Simulation summary

At the r2SCAN level, ordered PtGe₀.₂₅Si₀.₇₅ (Pm) shows a lattice constant a of 5.669 Å, a lattice constant b of 3.624 Å, a lattice constant c of 6.014 Å, a density of 12.60 g/cm³, a mean distance to the nearest neighbour of 2.427 Å and a β of the conventional cell of 90.16 °.

According to PBEsol, Ga₃AsSb₂ (I-4m2) (under biaxial strain of -3% in the (001) plane) has a lattice constant a of 4.100 Å, a lattice constant c of 18.32 Å, a density of 5.691 g/cm³, a mean distance to the nearest neighbour of 2.536 Å, a shortest distance from Ga to its first shell of neighbours of 2.476 Å and a longest distance from Ga to its first shell of neighbours of 2.600 Å.

According to rev-vdW-DF2, GeBi₄Te₇ (P-3m1) (under biaxial strain of +3% in the (0001) plane) has a lattice constant a of 4.527 Å, a lattice constant c of 23.29 Å, a density of 7.239 g/cm³, a mean distance to the nearest neighbour of 3.114 Å, a shortest distance from Ge to its first shell of neighbours of 3.069 Å and a longest distance from Ge to its first shell of neighbours of 3.069 Å. Experimentally, unstrained GeBi4Te7 (hexagonal, P-3m1) has a density of 7.61 g/cm³. Experimentally, unstrained GeBi4Te7 (trigonal, P-3m1) has a = 4.351 Å.

At the LDA level, Sr2ZnMoO6 (Fm-3m) shows a lattice constant a of 7.798 Å, a density of 6.060 g/cm³, a mean distance to the nearest neighbour of 2.072 Å, a shortest distance from O to its first shell of neighbours of 1.884 Å and a longest distance from O to its first shell of neighbours of 2.015 Å.

At the r2SCAN level, Ga5AlAs6 (P-4m2) (at 6 GPa) shows a lattice constant a of 3.917 Å, a lattice constant c of 16.61 Å, a density of 5.377 g/cm³, a mean distance to the nearest neighbour of 2.397 Å and a mean distance from the Ga site to its 4 nearest neighbours of 2.398 Å.

At the r2SCAN level, ordered Mg₀.₂₅Zn₀.₇₅Te (Amm2) (under biaxial strain of -0.75% in the (001) plane) shows a lattice constant a of 4.346 Å, a lattice constant b of 8.706 Å, a lattice constant c of 12.53 Å, a density of 5.119 g/cm³, a mean distance to the nearest neighbour of 2.660 Å and a shortest distance from Zn to its first shell of neighbours of 2.633 Å.

At the PBEsol level, α-quartz GeO₂ (P3₂21) shows a lattice constant a of 4.987 Å, a lattice constant c of 5.691 Å, a density of 4.251 g/cm³, a mean distance to the nearest neighbour of 1.752 Å, a shortest distance from O to its first shell of neighbours of 1.752 Å and a longest distance from O to its first shell of neighbours of 1.758 Å. In the lab, it shows a = 4.987, c = 5.652 Å (alpha-quartz type, 300 K, diffraction) and a density of 4.228 g/cm³ (α-quartz type, 298 K).

According to LDA, Ni₂AuPtSi₂ (P3m1) has a lattice constant a of 3.835 Å, a lattice constant c of 6.340 Å, a density of 11.63 g/cm³, a mean distance to the nearest neighbour of 2.305 Å, a shortest distance from Ni to its first shell of neighbours of 2.170 Å and a longest distance from Ni to its first shell of neighbours of 2.881 Å.